| compound | space group | system | experiment | theory | remark | top optical phonon [cm⁻¹] |
|---|---|---|---|---|---|---|
| Ta3W2Ni | Cmmm | - | - | MACE-MPA-0 (machine-learned potential) | without LO-TO splitting | 168 |
| Tl2Cu2SnSe4 | C2/m, no. 12 | - | - | SevenNet-0 (machine-learned potential) | without LO-TO splitting | 148 |
| MnIrCoPb | F-43m, no. 216 | - | - | DFT-HSE06 | without LO-TO splitting | 197 |
| Hf3NbFe4 | P4/mmm, no. 123 | - | - | SevenNet-l3i5 (machine-learned potential) | without LO-TO splitting | 256 |
| Sr3Ta2HfO9 | P-3m1, no. 164 | - | - | DFT-PBEsol | without LO-TO splitting | 788 |
| Hf2AlO | P63/mmc | - | - | HISS | without LO-TO splitting | 479 |
| Ag2CdPbSSe3 | Amm2, no. 38 | - | - | MACE-MPA-0 (machine-learned potential) | without LO-TO splitting | 265 |
| CsGaSe2 | C2/c, no. 15 | - | - | DFT-PBEsol | without LO-TO splitting | 283 |
| Ti3Co3GeSi2 | P-6 | - | - | SevenNet-0 (machine-learned potential) | without LO-TO splitting | 389 |
| GaAl4P2As3 | R3m, no. 160 | - | - | SevenNet-l3i5 (machine-learned potential) | without LO-TO splitting | 402 |
| Ti5Cu3Pt2 | P3m1 | - | - | EAM (force field) | without LO-TO splitting | 279 |
| BaPdO3 | P63/mmc, no. 194 | - | - | WC | without LO-TO splitting | 597 |
| YScTl2Se4 | P2/m, no. 10 | - | - | DFT-PBEsol | without LO-TO splitting | 234 |
| Pd6AuCu2Sn3 | Pmmm | -2.25% biaxial strain in the (010) plane | - | SevenNet-0 (machine-learned potential) | without LO-TO splitting | 176 |
| TiFe2Al | P4/mmm, no. 123 | -0.75% biaxial strain parallel to (100) | - | EAM (force field) | without LO-TO splitting | 265 |
| RhNi4 | I4/mmm, no. 139 | - | - | DFT-PBEsol | without LO-TO splitting | 283 |
| Si3Ge7 | I-4m2, no. 119 | - | - | PET-OMat-S (machine-learned potential) | without LO-TO splitting | 454 |
| SiC | P-3m1 | - | SiC (3-layer polytype, F-43m): highest zone-centre phonon = 795 cm⁻¹ (Raman) | PET-OMAD-S (machine-learned potential) | without LO-TO splitting | 971 |
| ZrNbSi2As2 | P4mm, no. 99 | - | - | DFT-PBEsol | without LO-TO splitting | 384 |
| Sc2PdZn | Fm-3m, no. 225 | - | - | DFT (LDA) | doubtful: differences from other cells or methods may come from unequal k-meshes, smearings or other settings; without LO-TO splitting | 242 |
| SnSi4Ge5 | Imm2, no. 44 | - | - | MACE-MPA-0 (machine-learned potential) | without LO-TO splitting | 329 |
| Ta5W4Ni | P4/mmm, no. 123 | - | - | DFT-PBEsol | without LO-TO splitting | 200 |
| Np | P4/nmm, no. 129 | - | - | SOGGA11 | without LO-TO splitting | 191 |
| IrRu6 | R-3m, no. 166 | - | - | SevenNet-l3i5 (machine-learned potential) | without LO-TO splitting | 218 |
| C14H14N4O4 | P-1, no. 2 | at a pressure of 2 GPa | - | PET-MAD-S 1.6+D3(BJ) (machine-learned potential) | without LO-TO splitting | 3240 |
| Ta3WC3 | R3m, no. 160 | - | - | MACE-MPA-0 (machine-learned potential) | without LO-TO splitting | 616 |
| high-temperature La2WO6 | - | - | - | DFT-r2SCAN | without LO-TO splitting | 888 |
| W2CoPt2Si4 | P3m1, no. 156 | - | - | SevenNet-l3i5 (machine-learned potential) | without LO-TO splitting | 439 |
| FeRh4In5 | P4/mmm, no. 123 | - | - | MACE-MPA-0 (machine-learned potential) | without LO-TO splitting | 175 |
| TaTiAlMo5 | I4mm | - | - | PET-OMat-S (machine-learned potential) | without LO-TO splitting | 305 |
| VCoGe | P4/nmm, no. 129 | - | - | DFT-PBEsol | without LO-TO splitting | 359 |
| Hf6Sn2As | P-62m, no. 189 | - | - | DFT-PBEsol | without LO-TO splitting | 270 |